Calculated properties

Cr2CN (space group R-3m) (spin-unpolarized) was studied in DFT-PBE, where its density of states within about 0.2 eV of the Fermi level equals 1.433 states/eV per atom and its mean Fermi velocity equals 2.088 10⁵ m/s.
Cd6S5Te (space group P3m1) (-0.75% biaxial strain in the (0001) plane) was studied in DFT-PBEsol, where its volume equals 26.0 Å³ per atom.
GaInTe2 (space group I4/mcm) (+2.4% (001) biaxial strain) was studied in DFT-PBEsol, where its volume equals 29.5 Å³ per atom.
AlMnLa2O6 (space group R-3) was studied in DFT-PBEsol, where its density of states within about 0.2 eV of the Fermi level equals 0.299 states/eV per atom, its spin polarisation near the Fermi level equals 100 % and its largest spin moment on one atom equals 3.812 μB.
Within PBE+D3, AgLi3Cl3Br (space group I4mm) (-2% [110] uniaxial strain) is found to have a volume of 19.2 Å³ per atom.
α-trisilicon tetranitride (-0.8% (10-10) biaxial strain) was studied in MACE-MPA-0 (machine-learned potential), where its volume equals 10.5 Å³ per atom. Experimentally, unstrained Si3N4 (P31c) has a volume of 10.49 Å³/atom (diffraction).
Within DFT-PBEsol, Co4Na4PAs3 (space group Pmm2) is found to have a calculated band gap of 0.00 eV.
TiSiC2 (space group P63mc) (on the lattice of HfSiC2) was studied in PBE0, where its calculated band gap equals 2.66 eV.